rigid-ion Morse (force field) predicts that GeSi3O8 (C2) has a volume of 14.5 Å³ per atom. DFT-PBE gives Bi2Ge2SeTe4 (Cm) a volume of 33.7 Å³ per atom. Stillinger-Weber (force field) predicts that Hg2STe (R3m) has a volume of 29.0 Å³ per atom. DFT-PBEsol predicts that GeMg3N3P3Si2 (P31m) has a volume of 16.0 Å³ per atom. DFT-PBEsol predicts that H2MgMoO5 (P-1) has a volume of 11.8 Å³ per atom. Experimentally, H2MgMoO5 (P-1) has a volume of 11.79 Å³/atom (diffraction). SevenNet-0 (machine-learned potential) gives Ge2Si3Sn3 (P1) a volume of 24.6 Å³ per atom. DFT-PBEsol predicts that gallium bismide (P4/nmm) has a volume of 25.7 Å³ per atom. DFT (LDA) predicts that C4Hf3Ti (R-3m) has a volume of 11.4 Å³ per atom. PET-OMat-S (machine-learned potential) gives monoclinic lithium metaborate a volume of 9.8 Å³ per atom. Experimentally, it has a volume of 9.26 Å³/atom (diffraction). DFT-PBEsol predicts that body-centered cubic trisilver phosphate has a volume of 13.3 Å³ per atom. When it is measured, the volume is 13.68 Å³/atom (diffraction). DFT-PBEsol gives GeSi3TaW (Amm2) a volume of 14.3 Å³ per atom. DFT-PBEsol predicts that BaO6SrTiZr (F-43m) has a volume of 13.4 Å³ per atom. DFT-PBE predicts that lithium metahafnate (C2/c) has a volume of 10.2 Å³ per atom. r²SCAN+rVV10 predicts that zinc tungsten oxide (C2/c) has a volume of 11.8 Å³ per atom. In experiments on ZnWO4 (P2/c), the volume is 11.07 Å³/atom (293 K, diffraction). DFT-PBEsol predicts that AlMn2SbY2 (Amm2) has a volume of 20.3 Å³ per atom. Stillinger-Weber (force field) predicts that Cd3ZnTe3Se (R3m) has a volume of 30.9 Å³ per atom. DFT-PBEsol gives AsBiMg3 (Pm) (remark: doubtful: this method may have relaxed the cell to another structure than the given one) a volume of 26.5 Å³ per atom. revTPSS predicts that zinc-blende boron nitride has a volume of 5.9 Å³ per atom. As measured, it has a volume of 5.91 Å³/atom (diffraction). DFT-PBE gives Cd12Se9Te2S (Cm) a volume of 30.5 Å³ per atom. DFT-r2SCAN predicts that PdPt3Si3SnTi4 (R3m) has a volume of 17.5 Å³ per atom. DFT (LDA) predicts that CoScSeTe (P3m1) has a volume of 17.8 Å³ per atom. DFT-PBEsol predicts that cubic NiP2 (Pa-3) has a volume of 13.1 Å³ per atom. In the lab, NiP2 (C2/c) shows a volume of 14.50 Å³/atom (diffraction). DFT-PBEsol gives BaIn4 (I4/mmm) a volume of 29.4 Å³ per atom. DFT-PBE predicts that stetindite (cerium(IV) orthosilicate) has a volume of 13.0 Å³ per atom. As measured, it has a volume of 12.49 Å³/atom (diffraction).